Simulation summary

Crystal; Space group; System; Functional; Remark; Result; experiment
stannite Cu2ZnGeS4; -; silver substitutional on copper, on 1 of 8 sublattice sites; r²SCAN; -; "unit-cell parameter a 5.301 Å; c lattice constant 10.74 Å; average of the 4 shortest interatomic distances from the doping site 2.471 Å; ΔV/V (per-atom volumes) 1.914 %"; -
Mo2AlC; R3m; manganese substitutional on molybdenum (site 2 of 2), on 1 of 14 sublattice sites; r²SCAN; -; "unit-cell parameter a 2.998 Å; c lattice constant 20.27 Å; average of the 3 shortest interatomic distances from the doping site 2.069 Å; ΔV/V (per-atom volumes) -0.600 %"; -
La2Pd4BiSb3; P-4m2; gold substitutional on palladium (site 2 of 3), on 1 of 16 sublattice sites; r²SCAN; -; "unit-cell parameter a 4.681 Å; c lattice constant 10.75 Å; average of the 4 shortest interatomic distances from the doping site 2.755 Å; ΔV/V (per-atom volumes) 0.447 %"; -
SrCo2Al9; P6/mmm; -; r²SCAN; -; "unit-cell parameter a 7.851 Å; c lattice constant 3.898 Å"; a = 7.899, c = 3.916 Å (powder XRD)
MgBeSi2As4; I-4; indium substitutional on silicon (site 2 of 2), on 1 of 10 sublattice sites; r²SCAN; -; "unit-cell parameter a 5.612 Å; c lattice constant 10.90 Å; average of the 4 shortest interatomic distances from the doping site 2.621 Å; ΔV/V (per-atom volumes) 1.473 %"; -
SeS; P2_12_12_1; nitrogen substitutional on sulfur (site 2 of 2), on 1 of 16 sublattice sites; r2SCAN+D3(BJ); -; "unit-cell parameter a 6.837 Å; unit-cell parameter b 7.326 Å; c lattice constant 8.335 Å; average of the 2 shortest interatomic distances from the doping site 1.790 Å; ΔV/V (per-atom volumes) -1.302 %"; -
Ti3Nb2; I4/mmm; -; r²SCAN; -; "unit-cell parameter a 3.448 Å; c lattice constant 14.63 Å; volumetric mass density 6.286 g/cc; avg. NN distance rNN 2.824 Å; minimum interatomic distance 2.816 Å"; -
Sc2ZnAl3; Pmm2; lithium substitutional on zinc, 25% Li doping; r²SCAN; -; "unit-cell parameter a 3.179 Å; unit-cell parameter b 4.447 Å; c lattice constant 7.672 Å; average of the 3 shortest interatomic distances from the doping site 2.532 Å; ΔV/V (per-atom volumes) 0.744 %"; -
Co3AgCu2; Cm; -; PBEsol; -; "unit-cell parameter a 13.27 Å; unit-cell parameter b 2.566 Å; c lattice constant 4.417 Å"; -
PbFCl-type CaHCl; P4/nmm; oxygen substitutional on chlorine, on 1 of 16 sublattice sites; HSE06; -; "unit-cell parameter a 3.773 Å; c lattice constant 7.073 Å; average of the 9 shortest interatomic distances from the doping site 2.709 Å; ΔV/V (per-atom volumes) -1.145 %"; -
2H-MoSe2; -; lithium substitutional on molybdenum, on 1 of 8 sublattice sites; r2SCAN+rVV10; -; "unit-cell parameter a 3.331 Å; c lattice constant 13.04 Å; average of the 6 shortest interatomic distances from the doping site 2.589 Å; ΔV/V (per-atom volumes) 1.104 %"; -
MoO3; P1; -; PBEsol; -; "unit-cell parameter a 5.343 Å; unit-cell parameter b 5.357 Å; c lattice constant 7.779 Å"; -
SrScPt2In; I-4m2; Hg substituting for In, 1 in 5; r²SCAN; -; "unit-cell parameter a 4.344 Å; c lattice constant 12.10 Å; average of the 8 shortest interatomic distances from the doping site 2.931 Å; ΔV/V (per-atom volumes) -0.171 %"; -
MgZrTiO5; C2/m; -; r²SCAN; -; "unit-cell parameter a 10.06 Å; unit-cell parameter b 3.870 Å; c lattice constant 10.21 Å; volumetric mass density 4.069 g/cc; avg. NN distance rNN 1.947 Å; β (conventional cell) 92.24 °"; -
Y8CoAg2; C2/m; -; r²SCAN; -; "unit-cell parameter a 17.45 Å; unit-cell parameter b 5.246 Å; c lattice constant 6.779 Å; volumetric mass density 5.546 g/cc; avg. NN distance rNN 2.860 Å; β (conventional cell) 107.9 °"; -
GaS; R-3m; Ge substituting for Ga, 1 in 14; r2SCAN+D3(BJ); -; "unit-cell parameter a 3.607 Å; c lattice constant 23.23 Å; average of the 4 shortest interatomic distances from the doping site 2.467 Å; ΔV/V (per-atom volumes) 1.069 %"; -
YZnAsO; R-3m; -; r²SCAN; -; "unit-cell parameter a 3.950 Å; c lattice constant 30.89 Å"; -
Co2NiCuAl4; Pmm2; -; r²SCAN; -; "unit-cell parameter a 2.826 Å; unit-cell parameter b 4.070 Å; c lattice constant 8.180 Å"; -
Sc7Te; Cmcm; bromine substitutional on tellurium, on 1 of 4 sublattice sites; r²SCAN; -; "unit-cell parameter a 3.586 Å; unit-cell parameter b 11.59 Å; c lattice constant 18.62 Å; average of the 11 shortest interatomic distances from the doping site 3.129 Å; ΔV/V (per-atom volumes) -0.810 %"; -
thortveitite-type In2Ge2O7; -; carbon substitutional on oxygen (site 2 of 3), 7.14% C doping; HSE06; -; "unit-cell parameter a 6.674 Å; unit-cell parameter b 8.776 Å; c lattice constant 5.054 Å; mean shortest interatomic distance from the doping site 1.880 Å; ΔV/V (per-atom volumes) 1.745 %"; -
Ta4W5Mo; P4/mmm; -; r²SCAN; -; "unit-cell parameter a 3.209 Å; c lattice constant 16.08 Å"; -
BaAg3In4; P4/mmm; Rb substituting for Ba, 1 in 4; r²SCAN; -; "unit-cell parameter a 4.742 Å; c lattice constant 9.223 Å; average of the 16 shortest interatomic distances from the doping site 3.736 Å; ΔV/V (per-atom volumes) 0.256 %"; -
LaZnSi; P-6m2; silver substitutional on zinc, on 1 of 8 sublattice sites; r²SCAN; -; "unit-cell parameter a 4.233 Å; c lattice constant 4.406 Å; average of the 3 shortest interatomic distances from the doping site 2.499 Å; ΔV/V (per-atom volumes) 0.755 %"; -
TiTa2Ru5Al2; P4/mmm; -; r²SCAN; -; "unit-cell parameter a 3.091 Å; c lattice constant 15.24 Å; volumetric mass density 11.05 g/cc; avg. NN distance rNN 2.629 Å; minimum interatomic distance 2.582 Å"; -
RuRhCo; P3m1; Mn substituting for Rh, 1 in 9; PBEsol; -; "unit-cell parameter a 2.618 Å; c lattice constant 6.302 Å; average of the 12 shortest interatomic distances from the doping site 2.602 Å; ΔV/V (per-atom volumes) -0.686 %"; -
Pb4CdTe2Se3; Cm; -; PBEsol; -; "unit-cell parameter a 7.537 Å; unit-cell parameter b 4.359 Å; c lattice constant 17.85 Å; volumetric mass density 8.198 g/cc; avg. NN distance rNN 3.020 Å; average distance between Te and its 6 nearest neighbours 3.146 Å"; -
chalcopyrite ZnSiP2; -; tin substitutional on silicon, on 1 of 8 sublattice sites; r²SCAN; -; "unit-cell parameter a 5.413 Å; c lattice constant 10.57 Å; average of the 4 shortest interatomic distances from the doping site 2.473 Å; ΔV/V (per-atom volumes) 2.296 %"; -
YAuBi2; P4/mmm; -; r²SCAN; -; "unit-cell parameter a 4.859 Å; c lattice constant 4.357 Å"; -
D019 Ti3In; P6_3/mmc; -; r²SCAN; -; "unit-cell parameter a 5.899 Å; c lattice constant 4.772 Å"; a = 5.85 Å (Ni3Sn type)
ordered Pd3Se0.5S0.5; Amm2; -; PBEsol; -; "unit-cell parameter a 6.058 Å; unit-cell parameter b 7.528 Å; c lattice constant 5.457 Å; volumetric mass density 10.00 g/cc; avg. NN distance rNN 2.343 Å; average distance between Se and its 6 nearest neighbours 2.411 Å"; -
CoPtSe4; C2/m; -; r2SCAN+rVV10; -; "unit-cell parameter a 11.86 Å; unit-cell parameter b 3.626 Å; c lattice constant 6.304 Å; volumetric mass density 8.233 g/cc; avg. NN distance rNN 2.397 Å; β (conventional cell) 122.0 °"; -
Cs4RuO4; I4/m; nitrogen substitutional on oxygen, on 1 of 16 sublattice sites; r²SCAN; not the ground state; "unit-cell parameter a 8.650 Å; c lattice constant 5.935 Å; mean shortest interatomic distance from the doping site 1.716 Å; ΔV/V (per-atom volumes) 0.251 %"; -